rhombohedral Zn2SnSiO6 (space group R3) by DFT-PBE -> volume per atom 10.7 A^3/atom
layered perovskite distrontium ruthenate, (001)-plane biaxial strain: -2.25% by r²SCAN+rVV10 -> volume per atom 13.1 A^3/atom; vs observed: unstrained Sr2RuO4 (I4/mmm): volume = 13.75 Å³/atom (diffraction)
monoclinic CuInPCl (space group P2/m), at p = 3 GPa by r²SCAN+D3(BJ) -> volume per atom 18.7 A^3/atom
tetragonal niobium vanadium carbide (Nb3V3C4) (space group P4mm), at p = 2.5 GPa by PET-OMat-S (machine-learned potential) -> volume per atom 11.9 A^3/atom